{"compound": "Cu3Be2B3Te8", "space_group": "#7", "method": "HSE06 hybrid DFT", "theoretical least direct gap [eV]": 1.75}
{"compound": "Ca12Te4O25", "space_group": "#1", "method": "HSE06 hybrid DFT", "theoretical least direct gap [eV]": 4.66, "theoretical band gap with spin-orbit coupling [eV]": 4.61}
{"compound": "ordered Sn0.125Ge0.75Si0.125", "space_group": "#160", "method": "HSE06 hybrid DFT", "theoretical least direct gap [eV]": 0.29, "theoretical band gap with spin-orbit coupling [eV]": 0.18}
{"compound": "Cd3BeS4", "space_group": "#121", "method": "HSE06 hybrid DFT", "theoretical least direct gap [eV]": 2.71, "theoretical band gap with spin-orbit coupling [eV]": 2.68}
{"compound": "LiCa2ZnAsTe2", "space_group": "#160", "method": "HSE06 hybrid DFT", "theoretical least direct gap [eV]": 1.56, "theoretical band gap with spin-orbit coupling [eV]": 1.35, "density [g/cm³]": 4.43, "energy above competing phases [meV/atom]": 38}
{"compound": "GaN", "space_group": "#223", "experiment": "GaN (2H, P63mc): band gap 3.4 eV; GaN (hexagonal, P63mc): band gap 3.4 eV; GaN (wurtzite, P63mc): density 6.15 g/cm³", "method": "HSE06 hybrid DFT", "theoretical least direct gap [eV]": 2.80, "theoretical band gap with spin-orbit coupling [eV]": 2.79, "density [g/cm³]": 4.99, "energy above competing phases [meV/atom]": 147}
{"compound": "RaTiO3", "space_group": "#160", "method": "r²SCAN+rVV10", "theoretical least direct gap [eV]": 3.45}
{"compound": "GeO2", "space_group": "#148", "experiment": "GeO2 (rutile, P42/mnm): band gap 4.68 eV", "method": "HSE06 hybrid DFT", "theoretical least direct gap [eV]": 5.71}
{"compound": "Li2O", "space_group": "Pnma", "method": "HSE06 hybrid DFT", "theoretical least direct gap [eV]": 7.49}
{"compound": "Ca2Mg(CN2)3", "space_group": "#167", "method": "HSE06 hybrid DFT", "theoretical least direct gap [eV]": 4.96}
{"compound": "kappa-Ga2O3", "space_group": "#33", "experiment": "smallest direct gap 4.9 eV (ε (κ)); Ga2O3 (α, corundum, R-3c): density 6.4666 g/cm³", "method": "HSE06 hybrid DFT", "theoretical least direct gap [eV]": 4.28, "density [g/cm³]": 6.12, "energy above competing phases [meV/atom]": 21}
{"compound": "Ca2InTaO6", "space_group": "P21/c", "method": "HSE06 hybrid DFT", "theoretical least direct gap [eV]": 5.90, "theoretical band gap with spin-orbit coupling [eV]": 5.64, "density [g/cm³]": 6.28, "energy above competing phases [meV/atom]": -8}
{"compound": "NaLi2Al3Sb2Te2Br2", "space_group": "#115", "method": "HSE06 hybrid DFT", "theoretical least direct gap [eV]": 2.17}
{"compound": "Ba2BiO2(AsO4)", "space_group": "#36", "method": "HSE06 hybrid DFT", "theoretical least direct gap [eV]": 4.10}
{"compound": "Ti3O3N2", "space_group": "C2/c", "method": "HSE06 hybrid DFT", "theoretical least direct gap [eV]": 2.38, "density [g/cm³]": 4.31, "energy above competing phases [meV/atom]": 110}
{"compound": "CsAs3O6", "space_group": "P1", "method": "HSE06 hybrid DFT", "theoretical least direct gap [eV]": 5.52, "density [g/cm³]": 2.87}
{"compound": "beta-SnS", "experiment": "SnS (alpha-SnS, orthorhombic Pnma): smallest direct gap 1.3 eV (single crystal, 300 K, spectroscopic ellipsometry); SnS (phase not stated): band gap 1.1 eV (indirect, bulk)", "method": "HSE06 hybrid DFT", "theoretical least direct gap [eV]": 1.02, "theoretical band gap with spin-orbit coupling [eV]": 0.61}
{"compound": "TlLuSe2", "space_group": "#166", "method": "HSE06+D3", "theoretical least direct gap [eV]": 2.47, "theoretical band gap with spin-orbit coupling [eV]": 1.23, "density [g/cm³]": 8.36, "energy above competing phases [meV/atom]": -81}
{"compound": "GaAlO3", "space_group": "#14", "experiment": "GaAlO3 (alloy, R-3c): band gap 6.45 eV (film, XPS energy-loss onset)", "method": "HSE06 hybrid DFT", "theoretical least direct gap [eV]": 6.05, "density [g/cm³]": 5.31, "energy above competing phases [meV/atom]": 27}
{"compound": "KZnH3", "space_group": "P212121", "method": "HSE06 hybrid DFT", "theoretical least direct gap [eV]": 5.39}
{"compound": "Li4BaSrCaSi2N6", "space_group": "#5", "method": "HSE06 hybrid DFT", "theoretical least direct gap [eV]": 3.19, "theoretical band gap with spin-orbit coupling [eV]": 3.15}
{"compound": "Zn3As2Se6", "space_group": "#217", "method": "HSE06 hybrid DFT", "theoretical least direct gap [eV]": 2.82, "theoretical band gap with spin-orbit coupling [eV]": 2.64}
{"compound": "ordered GaSb0.2As0.8", "space_group": "#36", "method": "HSE06 hybrid DFT", "theoretical least direct gap [eV]": 0.51, "theoretical band gap with spin-orbit coupling [eV]": 0.46}
{"compound": "ZnGeN2", "space_group": "P-62m", "experiment": "ZnGeN2 (orthorhombic, Pna21): band gap 3.3 eV (direct)", "method": "HSE06 hybrid DFT", "theoretical least direct gap [eV]": 2.82}
{"compound": "PbCdI4", "space_group": "#14", "method": "HSE06 hybrid DFT", "theoretical least direct gap [eV]": 3.49}
{"compound": "Zn3Mo2O9", "space_group": "#11", "method": "HSE06 hybrid DFT", "theoretical least direct gap [eV]": 4.58, "theoretical band gap with spin-orbit coupling [eV]": 4.49}
{"compound": "PtTiS4", "space_group": "#156", "method": "HSE06 hybrid DFT", "theoretical least direct gap [eV]": 1.26, "theoretical band gap with spin-orbit coupling [eV]": 0.97}
{"compound": "Ag2(AsF6)F", "space_group": "#227", "method": "HSE06 hybrid DFT", "theoretical least direct gap [eV]": 3.00}
{"compound": "DyYF6", "space_group": "#150", "method": "HSE06 hybrid DFT", "remark": "4f levels left out", "theoretical least direct gap [eV]": 10.08}
{"compound": "USc6C6", "space_group": "#1", "method": "HSE06 hybrid DFT", "theoretical least direct gap [eV]": 0.67}
{"compound": "MgBe3Te2Se2", "space_group": "#31", "method": "HSE06 hybrid DFT", "theoretical least direct gap [eV]": 3.30}
{"compound": "LiPa3O8", "space_group": "#139", "method": "B3LYP", "theoretical least direct gap [eV]": 4.45, "density [g/cm³]": 8.95, "energy above competing phases [meV/atom]": 17}